Task: estimate the HSE06 result for Ce1 Cs2 O3 [Cmc2<sub>1</sub>].
Answer: calculated VBM–CBM gap 4.00 eV

Q: What does r2SCAN+U give for As2 Cr1 O7 [C2/c]?
A: The calculated VBM–CBM gap is 0.72 eV.

Q: What does r2SCAN+U give for Dy2 K1 Ni1 O5 [P2<sub>1</sub>/c] (remark: 4f levels left out)?
A: The calculated VBM–CBM gap is 1.09 eV.

Task: estimate the HSE06 result for Ag1 Li1 P1 S3 [P-31m].
Answer: calculated VBM–CBM gap 2.24 eV

Q: What does LAK give for K1 Li2 P1 [Pmmn]?
A: The calculated VBM–CBM gap is 1.80 eV.

Q: What does DD-r2SCANH with spin-orbit coupling give for rhombohedral perovskite CsGeCl<sub>3</sub>?
A: The calculated VBM–CBM gap is 3.54 eV.

Task: estimate the r²SCAN result for Ba1 O3 Th1 [I4/mcm].
Answer: calculated VBM–CBM gap 4.08 eV

Q: What does r2SCAN+rVV10 give for Cr1 F3 Na1 [C2/c]?
A: The calculated VBM–CBM gap is 1.54 eV.

Task: estimate the PBE result for C1 Nb2 P1 [P6<sub>3</sub>/mmc].
Answer: calculated VBM–CBM gap 0.00 eV

Task: estimate the HSE06 result for Na2CdO2 [C2].
Answer: calculated VBM–CBM gap 2.27 eV

Q: What does an optimally tuned hybrid with spin-orbit coupling give for Na5 S4 Tl1 [Pmn2<sub>1</sub>]?
A: The calculated VBM–CBM gap is 3.47 eV.

Task: estimate the r²SCAN result for Ag1 Mn2 O4 [C2/c].
Answer: calculated VBM–CBM gap 0.73 eV

Q: What does HSE06 give for Cs1 Lu1 S2 [R-3m]?
A: The calculated VBM–CBM gap is 2.96 eV.

Q: What does r²SCAN give for Nb2 Ru1 [I4/mmm]?
A: The calculated VBM–CBM gap is 0.00 eV.

Q: What does HSE06 give for La1 Lu1 O3 [C2/m]?
A: The calculated VBM–CBM gap is 5.35 eV.
Measurements on La1 Lu1 O3 (perovskite, Pnma) find an optical gap of 5.6 eV.

Task: estimate the PBE result for BeCO3 [P3121].
Answer: calculated VBM–CBM gap 5.89 eV

Q: What does HSE06 give for Cd1 I4 Zn1 [Pm]?
A: The calculated VBM–CBM gap is 1.57 eV.

Q: What does HSE06 give for Be1 Cu2 S2 [P-4m2]?
A: The calculated VBM–CBM gap is 2.24 eV.

Task: estimate the r²SCAN result for Cd2 Ga4 Ge2 Sr3 Zn4 [I4/mmm].
Answer: calculated VBM–CBM gap 0.00 eV

Q: What does HSE06 give for Cs1 K1 Pt1 [Pnma]?
A: The calculated VBM–CBM gap is 2.14 eV.

Task: estimate the r²SCAN result for SrCoIr [Imma] (no spin).
Answer: calculated VBM–CBM gap 0.00 eV

Q: What does HSE06 give for Pb2YCl7 [Cmc21]?
A: The calculated VBM–CBM gap is 4.60 eV.

Task: estimate the HSE06 result for ZrCuSiAs-type LaZnAsO.
Answer: calculated VBM–CBM gap 1.29 eV
When it is measured, the band gap is 1.5 eV (tetragonal ZrCuSiAs-type, quoted from earlier work).

Q: What does r²SCAN give for Tl3CrTe3 [P63/m]?
A: The calculated VBM–CBM gap is 0.40 eV.

Q: What does an optimally tuned hybrid with spin-orbit coupling give for O4 Pa1 Y1 [R-3m]?
A: The calculated VBM–CBM gap is 5.31 eV.

Q: What does HSE06 give for Ag1 F6 Hf1 Rb1 [Cc]?
A: The calculated VBM–CBM gap is 5.53 eV.

Q: What does HSE06 give for Lu2 O6 W1 [P2/c]?
A: The calculated VBM–CBM gap is 4.81 eV.

Task: estimate the r2SCAN+U result for VOF2 [Cc].
Answer: calculated VBM–CBM gap 1.29 eV

Q: What does HSE06 give for GeF2 [P213]?
A: The calculated VBM–CBM gap is 5.54 eV.

Task: estimate the HSE06 result for Cl2 O1 Ta1 [P6/mmm].
Answer: calculated VBM–CBM gap 1.46 eV

Q: What does r²SCAN give for half-Heusler NbIrSn?
A: The calculated VBM–CBM gap is 0.87 eV.

Q: What does HSE06 give for As2 Li9 Sb1 [R-3m]?
A: The calculated VBM–CBM gap is 1.42 eV.